Computed values

LDA predicts that gamma-titanium monoaluminide has a density of electronic states g(E) within roughly 0.2 eV on either side of the Fermi level of 0.870 states/eV per atom and an average v_F of 3.834 10⁵ m/s. rev-vdW-DF2 gives tetragonal Hf3Ge2 (P4/mbm) a density of electronic states g(E) within roughly 0.2 eV on either side of the Fermi level of 0.682 states/eV per atom. r2SCAN+rVV10 predicts that a 2D sheet of monoclinic Mo2SeTe3 (Pm) (2 layers) has a density of electronic states g(E) within roughly 0.2 eV on either side of the Fermi level of 0.280 states/eV per atom. r2SCAN predicts that the (110) surface of Heusler LiPd2Ge (Fm-3m) (6.4 Å film) has a density of electronic states g(E) within roughly 0.2 eV on either side of the Fermi level of 0.415 states/eV per atom. PBEsol predicts that alpha-zirconium has a density of electronic states g(E) within roughly 0.2 eV on either side of the Fermi level of 1.013 states/eV per atom. PBE predicts that a (11-20) slab of hexagonal TaW2N3 (P-6m2) (5.8 Å film) has a density of electronic states g(E) within roughly 0.2 eV on either side of the Fermi level of 0.484 states/eV per atom. PBEsol gives a (110) slab of β-cobalt monoaluminide (12.0 Å film) a density of electronic states g(E) within roughly 0.2 eV on either side of the Fermi level of 0.506 states/eV per atom. r2SCAN gives a (100) slab of tetragonal NaMnP (P4/nmm) (11.1 Å film) a density of electronic states g(E) within roughly 0.2 eV on either side of the Fermi level of 0.455 states/eV per atom, a spin polarization ratio near the Fermi energy of 5.52 % and a highest spin moment of any atom of 3.080 μB. PBEsol gives a (110) slab of orthorhombic KHg2 (Imma) (8.6 Å film) (remark: doubtful) a density of electronic states g(E) within roughly 0.2 eV on either side of the Fermi level of 0.384 states/eV per atom. vdW-DF-cx gives a 2D sheet of tetragonal CuSnO2 (P4mm) (1 layer) a density of electronic states g(E) within roughly 0.2 eV on either side of the Fermi level of 0.240 states/eV per atom. PBE predicts that trigonal Ge2SiC (P3m1) has a density of electronic states g(E) within roughly 0.2 eV on either side of the Fermi level of 0.142 states/eV per atom and an average v_F of 3.933 10⁵ m/s. optB86b-vdW predicts that orthorhombic RuMnO4 (Cmmm) (remark: doubtful) has a density of electronic states g(E) within roughly 0.2 eV on either side of the Fermi level of 0.536 states/eV per atom, a spin polarization ratio near the Fermi energy of 22.39 % and a highest spin moment of any atom of 2.537 μB. PBEsol predicts that B2 FeRh (Pm-3m) has a density of electronic states g(E) within roughly 0.2 eV on either side of the Fermi level of 1.028 states/eV per atom, an average v_F of 2.960 10⁵ m/s, a spin polarization ratio near the Fermi energy of -79.49 % and a highest spin moment of any atom of 3.167 μB. In experiments on it, the ordered moment is 3.1 μB (ordered, for Fe, ferromagnetic phase, approximate). PBE gives a film with its surfaces parallel to the (110) planes of YNbPd (about 9 Å thick) a density of electronic states g(E) within roughly 0.2 eV on either side of the Fermi level of 1.071 states/eV per atom. LDA (VWN) gives alpha-moly disilicide (I4/mmm) a density of electronic states g(E) within roughly 0.2 eV on either side of the Fermi level of 0.088 states/eV per atom. PBE predicts that a (010) slab of orthorhombic Pd3P (Pnma) (11.1 Å film) has a density of electronic states g(E) within roughly 0.2 eV on either side of the Fermi level of 0.346 states/eV per atom. PBE+D3(BJ) predicts that a 2D sheet of monoclinic Hf2SSe2Te (Cm) (2 layers) (remark: doubtful: differences from other cells or methods may come from unequal k-meshes, smearings or other settings) has a density of electronic states g(E) within roughly 0.2 eV on either side of the Fermi level of 0.095 states/eV per atom. PBEsol predicts that a film with its surfaces parallel to the (0001) planes of HfSn2 (about 13 Å thick) has a density of electronic states g(E) within roughly 0.2 eV on either side of the Fermi level of 0.566 states/eV per atom. PBE predicts that a (11-20) slab of rhombohedral copper gallium ditelluride (CuGaTe2) (R-3m) (6.1 Å film) has a density of electronic states g(E) within roughly 0.2 eV on either side of the Fermi level of 0.709 states/eV per atom. PBEsol predicts that rutile chromium(IV) oxide (P4_2/mnm) has a density of electronic states g(E) within roughly 0.2 eV on either side of the Fermi level of 0.258 states/eV per atom, a spin polarization ratio near the Fermi energy of 100 % and a highest spin moment of any atom of 1.717 μB. PBE gives the (100) surface of orthorhombic PtSi (Pnma) (11.3 Å film) a density of electronic states g(E) within roughly 0.2 eV on either side of the Fermi level of 0.290 states/eV per atom. PBEsol+D3(BJ) predicts that the (100) surface of beta-tin-type InSb (I-4m2) (11.6 Å film) has a density of electronic states g(E) within roughly 0.2 eV on either side of the Fermi level of 0.403 states/eV per atom. r2SCAN gives a film with its surfaces parallel to the (10-10) planes of palladium ditelluride (PdTe2) (about 11 Å thick, with Se for the outermost Te) a density of electronic states g(E) within roughly 0.2 eV on either side of the Fermi level of 0.468 states/eV per atom. PBE predicts that hexagonal PdNiSi (P-62m) has a density of electronic states g(E) within roughly 0.2 eV on either side of the Fermi level of 0.246 states/eV per atom. revPBE gives a (0001) slab of hcp metallic lithium (P6_3/mmc) (5.0 Å film) a density of electronic states g(E) within roughly 0.2 eV on either side of the Fermi level of 0.509 states/eV per atom. r2SCAN predicts that monoclinic GaAlSb2 (Cm) has a density of electronic states g(E) within roughly 0.2 eV on either side of the Fermi level of 0.361 states/eV per atom. r2SCAN gives a (100) slab of tetragonal FeCoNi (I4mm) (3.7 Å film) a density of electronic states g(E) within roughly 0.2 eV on either side of the Fermi level of 0.811 states/eV per atom, a spin polarization ratio near the Fermi energy of -62.88 % and a highest spin moment of any atom of 3.039 μB. PBEsol gives orthorhombic TiTaGe2Si2 (F222) a density of electronic states g(E) within roughly 0.2 eV on either side of the Fermi level of 0.290 states/eV per atom. WC gives the (001) surface of ZrNi4As2 (P42/mnm) (7.4 Å film) a density of electronic states g(E) within roughly 0.2 eV on either side of the Fermi level of 0.795 states/eV per atom. LDA predicts that CuAl2-type CrSb2 (I4/mcm) has a density of electronic states g(E) within roughly 0.2 eV on either side of the Fermi level of 0.659 states/eV per atom, a spin polarization ratio near the Fermi energy of 23.85 % and a highest spin moment of any atom of 2.011 μB. When CrSb2 (orthorhombic marcasite, Pnnm) is measured, the ordered moment is 1.9 μB (for Cr, neutron diffraction). rev-vdW-DF2 predicts that a 2D sheet of orthorhombic copper aluminium diselenide (CuAlSe2) (Amm2) (1 layer) has a density of electronic states g(E) within roughly 0.2 eV on either side of the Fermi level of 0.199 states/eV per atom. optB88-vdW gives monoclinic Ta2WS6 (Cm) a density of electronic states g(E) within roughly 0.2 eV on either side of the Fermi level of 0.540 states/eV per atom.